First-principles data

Calculations on SrSnS2 (Cm) (on the lattice of SrSnSe2) with HSEsol yield a calculated E_gap of 1.32 eV. With GGA-PBEsol, we obtain for anti-ThCr2Si2-type BiGd2O2 (+2% biaxial strain in the (001) plane, other dimensions held) a nearest-neighbor distance averaged over all atoms of 2.529 angstrom, a min. Gd–1NN distance of 2.262 angstrom and a first-shell Gd bond distance (max.) of 2.262 angstrom. Calculations on cubic InTa3 (Pm-3n, no. 223) with r²SCAN yield a density of electronic states g(E) within roughly 0.2 eV on either side of the Fermi level of 1.356 states/eV per atom. As measured, unstrained CaF2 (fluorite, Fm-3m) has a thermal conductivity of 9.7 W/(m K) (300 K), a thermal conductivity of 9.71 W/(m K) and a thermal conductivity of 9.5 W/(m K) (298 K, natural). Calculations on fluorite CaF2 (-2.25% uniaxial strain along [111]) with r²SCAN yield a lowest ω_opt(Γ) (< 0 if imaginary) of 268.1 cm⁻¹, a mean phonon thermal conductivity κ_ph at a temperature of 300 K of 12.66 W/mK, a 300 K lattice thermal conductivity (LTC) transverse to the c axis of 12.04 W/mK, a c-axis lattice thermal conductivity at 300 K of 13.89 W/mK and an orientation-averaged phonon thermal conductivity at 300 K for isotopically pure material of 12.75 W/mK. Calculations on orthorhombic AuHgPd4Zr2 (Cmmm, no. 65) with GGA-PBEsol yield a density of electronic states g(E) within roughly 0.4 eV on either side of the Fermi level of 0.447 states/eV per atom, a polycrystalline shear modulus in the Voigt-Reuss-Hill approximation of 70.93 GPa, a VRH Young's modulus of 187.9 GPa, an ω_max(Γ) of the simulation cell of 212.4 cm⁻¹, a ZrPd2Au–ZrPd2Hg mixing energy (I4/mmm endmembers as reference) of -2.060 meV atom⁻¹ and a polycrystalline Poisson's ratio ν (Hill average) of 0.325. Calculations on cubic Nb3Rh (Pm-3n, no. 223) with r²SCAN yield a formation enthalpy of -0.32 eV/atom. With MACE-MPA-0 (machine-learned potential), we obtain for tetragonal AsGaS4 (I-4, no. 82) (at 3 GPa) a volume per atom of 22.1 Å³/atom. With LDA, we obtain for tetragonal Ag2BaSb2Sr (P-4m2, no. 115) a volume per atom of 30.7 Å³/atom. With PBEsol+DMFT, we obtain for tetragonal Co2GeLa2Si (P4mm, no. 99) a largest long-lived d-shell local moment in the paramagnetic state of 0.399 μB, a largest instantaneous d-electron local moment of 1.456 μB and a ratio of the quasiparticle effective mass to the band mass of 1.707. Calculations on monoclinic CuIr2Rh2 (Cm, no. 8) (at 10 GPa) with GGA-PBEsol yield a volume per atom of 13.0 Å³/atom. As measured, Ge0.2Si0.8 (alloy, Fd-3m) has a thermal conductivity of 9 W/(m K) (298 K, bulk alloy, approximate). With GGA-PBEsol, we obtain for orthorhombic ordered Ge0.2Si0.8 (Imm2, no. 44) a lowest ω_opt(Γ) (< 0 if imaginary) of 88.24 cm⁻¹, a mean phonon thermal conductivity κ_ph at a temperature of 300 K of 49.51 W/mK and an orientation-averaged phonon thermal conductivity at 300 K for isotopically pure material of 53.22 W/mK. Calculations on Zr2Ti (I4/mmm) with r²SCAN yield a volume per atom of 21.0 Å³/atom. In the lab, BN (hexagonal layered, P63/mmc) shows a smallest direct gap of 6.36 eV (film, 300 K, photocurrent excitation spectroscopy). With HSE06, we obtain for orthorhombic BN (Fmm2, no. 42) (+2% biaxial strain in the (010) plane) a calculated direct band gap of 5.733 eV. Calculations on InGeTe2 (R-3m) with SCAN yield a formation enthalpy of -0.17 eV/atom. Calculations on tetragonal Al4NiZn (I4_1/amd, no. 141) with SevenNet-0 (machine-learned potential) yield a second-order elastic constant C44 of 28.44 GPa, a polycrystalline Poisson's ratio ν (Hill average) of 0.367, an isotropic aggregate V_P of 5.510 km s⁻¹, a transverse acoustic velocity v_T in polycrystalline form of 2.527 km s⁻¹ and a Debye temperature from elastic constants of 331.9 K. With AM05, we obtain for cubic CoMn2Sn (F-43m, no. 216) (+2% biaxial strain in the (111) plane) (remark: doubtful: the run may have ended in a false, metastable or unconverged electronic or spin state) a spin polarization near E_F of -58.39 % and a largest on-site spin moment of 3.348 μB. Calculations on ScInN2 (Pmmn) (at 4 GPa) with r²SCAN yield a first-shell N bond distance (max.) of 2.321 angstrom and a relative volume change of -1.918 %. With r²SCAN, we obtain for alpha′-Ag3In (Pm-3m) (+3.38% shear strain between [001] and [110]) (remark: without LO-TO splitting) a maximum zone-center phonon frequency (no LO-TO splitting) of 151 cm⁻¹. With LDA, we obtain for orthorhombic Au5Mo (Cmmm, no. 65) (remark: not the ground state) a total magnetic moment per atom of 0.14 Bohr magnetons per atom. Calculations on orthorhombic Al3RhRu2 (Cmmm, no. 65) with LDA yield a density of electronic states g(E) within roughly 0.2 eV on either side of the Fermi level of 0.664 states/eV per atom. With HSE06, we obtain for C15 Cr2Nb (Fd-3m, no. 227) (+0.8% uniaxial strain along [001]) a density of electronic states g(E) within roughly 0.2 eV on either side of the Fermi level of 0.574 states/eV per atom, a strain energy per atom of 0.227 meV atom⁻¹ and a uniaxial normal stress (compression negative) of 0.653 GPa. Calculations on rhombohedral CrF3O3Rb3 (R3, no. 146) with r²SCAN yield a calculated E_gap of 2.79 eV. Experimentally, CuGaSe2 (chalcopyrite, I-42d) has a band gap of 1.73 eV (low temperature). With HSE06, we obtain for CuAu-type CuGaSe2 a calculated E_gap of 0.98 eV. With r²SCAN, we obtain for YScAs2 (R-3m) a density of electronic states g(E) within roughly 0.2 eV on either side of the Fermi level of 0.098 states/eV per atom, a polycrystalline shear modulus in the Voigt-Reuss-Hill approximation of 57.88 GPa, a VRH Young's modulus of 141.8 GPa, a second-order elastic constant C11 of 159.4 GPa, a second-order elastic constant C12 of 44.01 GPa and a second-order elastic constant C13 of 54.92 GPa. Calculations on tetragonal Ca2O8SeW (I-4, no. 82) with DD-r2SCANH yield a calculated E_gap of 7.26 eV. With PBEsol+DMFT, we obtain for Nb3W5 (Im-3m) (on the lattice of V3W5) a calculated E_gap of 0.00 eV. With MACE-MPA-0 (machine-learned potential), we obtain for rhombohedral CdHgS4Zn2 (R3m, no. 160) a formation enthalpy of -0.57 eV/atom. Calculations on LiAlSnS4 (I-4) with r²SCAN yield a volume per atom of 23.4 Å³/atom. With GGA-PBEsol, we obtain for rhombohedral CaLaPTe (R3m, no. 160) (on the lattice of CaLaAsTe) a lowest ω_opt(Γ) (< 0 if imaginary) of 90.35 cm⁻¹, a mean electronic dielectric constant ε_∞ of 9.772 and a mean long-wavelength refractive index of 3.126. With GGA-PBEsol, we obtain for hexagonal AlZn3 (P-6m2, no. 187) a density of electronic states g(E) within roughly 0.2 eV on either side of the Fermi level of 0.376 states/eV per atom, a direction-averaged ω_p of 9.793 eV, an ω_p (basal plane) of 9.158 eV, a free-carrier plasma energy in the c direction of 10.95 eV, a direction-averaged ρλ of 6.614 10⁻¹⁶ Ω m² and a basal-plane ρλ of 7.075 10⁻¹⁶ Ω m². Calculations on cubic InMn2Rh (F-43m, no. 216) with r²SCAN (remark: not the ground state; without LO-TO splitting) yield a maximum zone-center phonon frequency (no LO-TO splitting) of 232 cm⁻¹. With BLYP, we obtain for tetragonal AgCo2Hf (P4/mmm, no. 123) (on the lattice of HfCo2Cu) a density of electronic states g(E) within roughly 0.2 eV on either side of the Fermi level of 0.809 states/eV per atom, an average Fermi velocity of 2.124 10⁵ m/s, a spin polarization near E_F of -80.52 % and a largest on-site spin moment of 0.473 μB.